Computed values

| Crystal | Symmetry | Case | Theory | Result | experimental value |
|---|---|---|---|---|---|
| Co2Al3 | P-3m1 | - | DFT-r2SCAN | density 4.93 g/cm³; energy above competing phases 127 meV/atom; cohesive energy 4.40 eV/atom; states at Fermi level 0.69 per eV per atom | - |
| Li2MnW2O8 | P-1 | - | r2SCAN+U | magnetic moment 0.0 μB/atom | - |
| Ag2CuFeO4 | P2/m | - | r2SCAN+U | largest atomic moment 3.99 μB; magnetisation 0.00 T; lead of parallel spins over the best other order -13 meV per magnetic atom | - |
| BaGaN | P4/nmm | neutral N vacancy | DFT-r2SCAN | change of the net moment by a vacancy 0.00 μB | - |
| Cs2MgBr4 | Pnma | - | DD-RSH-CAM with spin-orbit coupling | calculated band gap 7.4 eV | - |
| wurtzite BeO | P63mc | - | r2SCAN+rVV10 | shear modulus 167 GPa; Young's modulus 403 GPa | shear modulus = 162 GPa (bromellite, 298 K), Young's modulus = 380 GPa (ceramic, 298 K) |
| SrBi2(10-2) surface | P21/m | - | DFT-r2SCAN | work function 3.4 eV | - |
| Lu3BiSe2 | P-3m1 | - | r2SCAN+rVV10 | formation energy -1.5 eV/atom | - |
| stannite CuZn2GaSe4 | - | - | the study of doping limits (r2SCAN, against HSE06's band edges) | n-type doping limit below the conduction-band bottom 0.54 eV; p-type doping limit above the valence-band top 0.25 eV | - |
| Th2Au2In | P4/mbm | face: (0 0 1) | DFT-r2SCAN | surface energy of the lowest termination of (001) 1.32 J/m²; work function of the lowest termination of (001) 4.23 eV | - |
| V4W5Mo2 | C2/m | - | DFT-r2SCAN | shear modulus 99 GPa; Young's modulus 265 GPa | - |
| CaMgSiO4 olivine | - | - | DFT-r2SCAN | density 3.06 g/cm³; energy above competing phases -14 meV/atom; cohesive energy 6.05 eV/atom | density = 3.03 g/cm³ (olivine) |
| KCdZn2(BO3)2F | P-31c | - | derived from HSE06, and from the study of self-trapping (r2SCAN, with the carrier's self-interaction removed) | calculated band gap less the depth of the self-trapped hole's level 2.98 eV | - |
| YAgO2 | R-3m | - | DFT-r2SCAN | density 5.76 g/cm³; cohesive energy 5.65 eV/atom | - |
| scheelite-type HfGeO4 | - | pH: 7 | a Pourbaix diagram (r2SCAN, with tabulated energies of ions and oxides) | driving force to decompose in water at pH 7 and 1.23 V 0.00 eV per atom; share of its atoms other than O and H that dissolve or leave as gas at pH 7 and 1.23 V 0.00 %; volume of the solids with oxygen that it turns into at pH 7 and 1.23 V, over its own 0.0 | - |
| BaPdAs2(010) surface | Cmcm | - | DFT-r2SCAN | surface energy 0.6 J/m2 | - |
| Fe13Ge2(010) surface | C2/m | - | DFT-r2SCAN | surface energy 2.2 J/m2 | - |
| LaP7 | P21/c | Cr on P's site | r2SCAN, against HSE06's band edges | defect's donor level, below the conduction-band bottom 0.87 eV; defect's acceptor level, above the valence-band top 1.27 eV; defect's deepest level, from the nearer band edge 0.57 eV; peak of the defect's emission 0.50 eV; defect's classical barrier to capture 0.17 eV | - |
| LiLaSb | P4/nmm | - | r2SCAN+rVV10 | calculated band gap 0.0 eV | - |
| LuPdAl | Imma | - | DFT-r2SCAN | density 9.40 g/cm³; energy above competing phases 58 meV/atom; cohesive energy 4.85 eV/atom; states at Fermi level 0.49 per eV per atom | - |
| La2Al2Sn | Cmcm | - | DFT-r2SCAN | bulk modulus 62 GPa | - |
| B2 CaCd | Pm-3m | (110) surface | DFT-r2SCAN | surface energy 0.7 J/m2 | - |
| cubic ZrOS | - | - | r2SCAN+rVV10 | bulk modulus 147 GPa | - |
| bixbyite In2O3 | Ia-3 | calcium at the indium position (Ca_In) | the study of a defect (r2SCAN, along one configuration coordinate) | width of the defect's emission band at half its height, at 300 K 0.59 eV; defect's Huang-Rhys factor 20.1 | - |